Calculated properties

| crystal | space group | system | theory | mean atomic volume [Å³ per atom] | lab value |
|---|---|---|---|---|---|
| ordered Sn₀.₂₅Ge₀.₅₆₂₅Si₀.₁₈₇₅ | Cm | -1% isotropic strain within the (100) plane | GFN1-xTB (tight binding) | 25.1 | - |
| Tm3Ni6Ga2 | Im-3m | - | PBE | 15.6 | - |
| ZrTi5 | P-6m2 | at 10 GPa | EAM (force field) | 17.3 | - |
| NiCo₃Si₄ | R3 | - | SevenNet-l3i5 (machine-learned potential) | 11.0 | - |
| BCT-ZnO | - | uniaxial strain ε = -1% along [001] | SevenNet-l3i5 (machine-learned potential) | 13.0 | unstrained ZnO (P63mc): volume 11.90 Å³/atom (298 K, diffraction) |
| CdS | P6₃mc | +0.5% isotropic strain within the (101̄0) plane | SevenNet-l3i5 (machine-learned potential) | 26.3 | unstrained CdS (F-43m): volume 24.81 Å³/atom (diffraction) |
| CrKO₂ | C2/m | - | SevenNet-0 (machine-learned potential) | 12.7 | CrKO2 (R-3m): volume 11.97 Å³/atom (diffraction) |
| HgAg₂SiTe₄ | I4̄2m | - | SevenNet-0 (machine-learned potential) | 32.5 | - |
| Nb₂O₅ | P2/m | uniaxial strain ε = -1% along [010] | PBEsol | 13.7 | unstrained Nb2O5 (C2/c): volume 11.91 Å³/atom (diffraction) |
| ordered Sn₀.₅Ge₀.₅O | P4/nmm | +1.6% isotropic strain within the (001) plane | rev-vdW-DF2 | 16.4 | - |
| SnGeSi | P3m1 | uniaxial strain ε = +1.2% along [0001] | r2SCAN | 25.9 | - |
| Sr2HfRuO6 | I4/m | +2.4% uniaxial strain along [100] | PBEsol | 12.8 | - |
| ordered InP₀.₅Sb₀.₅ | P4̄m2 | - | LDA | 29.2 | - |
| In | P63/mmc | started as P63/mmc | PET-OMat-S (machine-learned potential) | 27.6 | In (I4/mmm): volume 26.14 Å³/atom (diffraction) |
| ordered Ga₀.₇₅Al₀.₂₅P | R3m | - | PBEsol | 20.2 | - |
| InGa3As2Sb2 | Cmm2 | +1% biaxial strain in the (001) plane | PBE | 28.6 | - |
| YKS₂ | R3̄m | - | rSCAN | 25.7 | volume 25.54 Å³/atom (293 K, diffraction) |
| tetragonal TiBaO₃ | - | - | r2SCAN+SOC | 12.9 | volume 12.86 Å³/atom (diffraction) |
| α-Cs₃Sb₂Cl₉ | P3̄m1 | - | PBE | 35.8 | Cs3Sb2Cl9 (P321): volume 33.68 Å³/atom (diffraction) |
| TiF | Fm3̄m | under an applied pressure of 10 GPa | MACE-MPA-0 (machine-learned potential) | 10.4 | - |
| MnNaK₂F₆ | I4/mmm | +1.2% isotropic strain within the (001) plane | PBE | 15.5 | - |
| 14H-SiC | P3m1 | - | r2SCAN | 10.3 | volume 10.35 Å³/atom (diffraction) |
| ordered AlSe₀.₅S₀.₅ | P2₁/m | - | LDA | 22.5 | - |
| TiSiO₄ | P6₃mc | -0.5% isotropic strain within the (0001) plane | rigid-ion Morse (force field) | 19.9 | - |
| TaTiGe₂Si₂ | F222 | +1.6% isotropic strain within the (001) plane | LDA | 14.9 | - |
| ordered YAl₀.₅Ga₀.₅N₂ | R3m | - | PBEsol | 11.6 | - |
| Co₃Fe₄ | R3̄m | under an applied pressure of 2.5 GPa | EAM (force field) | 11.2 | - |
| In3AlNAs3 | P3m1 | - | GFN1-xTB (tight binding) | 22.7 | - |
| Al₄CoRhCu₂ | P4/mmm | - | SevenNet-l3i5 (machine-learned potential) | 12.9 | - |
| Al₇Co | Pmmm | - | MACE-MPA-0 (machine-learned potential) | 15.1 | - |
| ordered Sb₀.₅P₁.₅Ga₀.₇₅Al₀.₂₅ | P1 | - | PET-OMat-S (machine-learned potential) | 22.2 | - |
| ordered Sc₀.₂₅Al₀.₇₅N | Cm | - | LAK | 11.5 | - |